When KBiP2S6 in #4 is calculated with HSE06, the calculated Eg (direct) is 3.16 eV. Measurements on it find a band gap of 2.3 eV (powder, 295 K, UV-vis diffuse reflectance).